First-principles data

Q: What does DFT (r2SCAN) give for PrCo2P2 (I4/mmm)?
A: The volume per atom is 15.4 Å^3/atom.

Experiment gives TlAuCl4 (C2/c) a volume of 28.26 Å³/atom (diffraction).
Task: estimate the r²SCAN+rVV10 result for thallium tetrachloroaurate (C2/c, monoclinic).
Answer: volume per atom 27.1 Å^3/atom

Task: estimate the r²SCAN+rVV10 result for Ca₆N₂Te₃ (R-3c, rhombohedral).
Answer: volume per atom 24.6 Å^3/atom

Task: estimate the r²SCAN+U+rVV10 result for MgNiSiO4 (Pnma).
Answer: volume per atom 10.1 Å^3/atom

Q: What does DFT (r2SCAN) give for alpha-Ta₃Ge?
A: The volume per atom is 17.2 Å^3/atom.

Experimentally, ZnSe (F-43m) has a volume of 22.76 Å³/atom (diffraction).
Task: estimate the DFT (r2SCAN) result for zinc-blende ZnSe (F-43m).
Answer: volume per atom 22.7 Å^3/atom

Task: estimate the DFT (r2SCAN) result for ScRhGe (P-62m, hexagonal).
Answer: volume per atom 16.4 Å^3/atom

Q: What does DFT (r2SCAN) give for Ti₂V₂SiC₃ (P6₃/mmc, hexagonal)?
A: The volume per atom is 10.7 Å^3/atom.